First-principles data

r²SCAN run on YCuOSe [P4/nmm] finished: lowest q = 0 optical phonon frequency ν_opt (minus sign if imaginary) = 57.42 1/cm, ⟨ε_∞⟩ = 6.998, isotropically averaged refractive index n(λ → ∞) = 2.646
r²SCAN run on TaPtGe [P2_1/m] finished: elastic Debye temperature θ_D = 290.0 K
r²SCAN run on InAlO3 [R3m], under biaxial strain of -3.6% in the (11-20) plane, other dimensions fixed finished: calculated E_g = 3.38 eV
r²SCAN+D3(BJ) run on Cu2ZnBr4 [I-42m] finished: ε_s = 6.2
r²SCAN run on NiAg4Cu2 [I4/mmm] finished: near-Fermi-level density of states (DOS, window half-width ≈ 0.2 eV) = 0.362 states/eV per atom
PBEsol run on CaMo2O5 [P21/m], +3% biaxial strain in the (100) plane (remark: doubtful: it relaxed to a cell whose proportions differ from the given one's by over 8%; without LO-TO splitting) finished: top zone-centre optical mode = 820 1/cm
SevenNet-l3i5 (machine-learned potential) run on Li2CdSiSe3Te [Cm] finished: bulk modulus B_0 = 30 GPa
PBEsol run on Sc9Hf2Zr [Immm], -0.75% [010] uniaxial strain finished: lowest q = 0 optical phonon frequency ν_opt (minus sign if imaginary) = 76.80 1/cm
MACE-MPA-0 (machine-learned potential) run on SrCaTiPtO6 [I-4] finished: E_f = -2.47 eV/atom
HSE06+D3(BJ) run on Bi2Te3-type indium(III) telluride, +1.2% [0001] uniaxial strain finished: average volume per atom = 29.1 Å³/atom [measured: unstrained In2Te3 (F-43m): volume 35.18 Å³/atom (diffraction)]
evGW0@r²SCAN run on BaSrSn2S4 [P2/m], lattice fixed to that of BaSrSn2Se4 finished: calculated smallest direct gap = 2.046 eV
LDA run on MgYInCu [F-43m] finished: E_f = -0.31 eV/atom
PBEsol run on BeHF [I2_12_12_1], ε_biax = -3% in the (100) plane (remark: without LO-TO splitting) finished: top zone-centre optical mode = 2003 1/cm
HSE06 run on Mg2STe [R3m], shear strain of +1.5% between the [1-100] and [0001] directions finished: calculated E_g = 2.32 eV
GFN1-xTB (tight binding) run on TaTi5C3 [P31m] finished: polycrystalline shear modulus in the Voigt-Reuss-Hill approximation = 108.5 GPa, Young's modulus (Voigt–Reuss–Hill average) = 277.1 GPa, C11 = 366.6 GPa, C12 = 111.8 GPa, C13 = 131.4 GPa, C33 = 385.4 GPa
PBEsol run on Sn2PbSi5 [P-42m], -0.75% [001] uniaxial strain finished: average volume per atom = 25.5 Å³/atom
r²SCAN+rVV10 run on NiAu3Al8 [Pm-3m] finished: average volume per atom = 17.2 Å³/atom
AM05 run on Ga3AlSbAs3 [Pmm2] (remark: doubtful: the gap is so narrow that the bands may be inverted) finished: hole effective mass m_h* harmonically averaged over directions = 0.073 m_0
rev-vdW-DF2 run on Ta7Mo [Cmmm], -2.4% biaxial strain in the (010) plane finished: calculated E_g = 0.00 eV
PBEsol+D3 run on CN2OS2 [P2_12_12_1], at a pressure of 1 GPa (remark: doubtful: it relaxed to a cell whose proportions differ from the given one's by over 8%) finished: average volume per atom = 14.5 Å³/atom
PET-MAD-S 1.6 (machine-learned potential) run on CsRbBr2F2 [I4mm], at 1 GPa finished: average volume per atom = 27.8 Å³/atom
GFN1-xTB (tight binding) run on wurtzite indium phosphide [P6_3mc], -2.4% axial strain along [11-20] at fixed cross-section (remark: without LO-TO splitting) finished: top zone-centre optical mode = 350 1/cm [measured: unstrained InP (zinc blende (B3), F-43m): highest zone-centre phonon 306.9 cm⁻¹ (confocal micro-Raman)]
r²SCAN run on Ga2Al2AsP3 [P3m1] finished: average volume per atom = 21.0 Å³/atom
PET-MAD-S 1.6 (machine-learned potential) run on CsInS2 [C2/c] finished: average volume per atom = 34.8 Å³/atom